Task: estimate the GGA-PBEsol result for ordered Sn0.5Si0.5O2 in F-43m.
Answer: bulk modulus 110 GPa

Q: What does MACE-MPA-0 (machine-learned potential) give for Al1 P2 Sb1 in Cm?
A: The bulk modulus is 40 GPa.

Q: What does WC give for Al1 Ga2 Sb3 in I-4m2?
A: The bulk modulus is 53 GPa.

Task: estimate the PET-MAD-S 1.6 (machine-learned potential) result for LaN in Fm-3m (on the lattice of LaO).
Answer: bulk modulus 165 GPa
As measured, LaN (rocksalt (B1), Fm-3m) has a bulk modulus of 135 GPa (powder, 300 K, high-pressure XRD).

Q: What does MACE-MPA-0 (machine-learned potential) give for ordered PdNiGe0.75Si1.25 in Pm?
A: The bulk modulus is 138 GPa.

Q: What does r²SCAN+D3(BJ) give for rock-salt SnAs in Fm-3m?
A: The bulk modulus is 79 GPa.

Q: What does PET-MAD-S 1.6+D3(BJ) (machine-learned potential) give for Hg7S4Se3 in R3m?
A: The bulk modulus is 52 GPa.

Q: What does PET-MAD-S 1.6 (machine-learned potential) give for C5 V1 Zr4 in R-3m?
A: The bulk modulus is 217 GPa.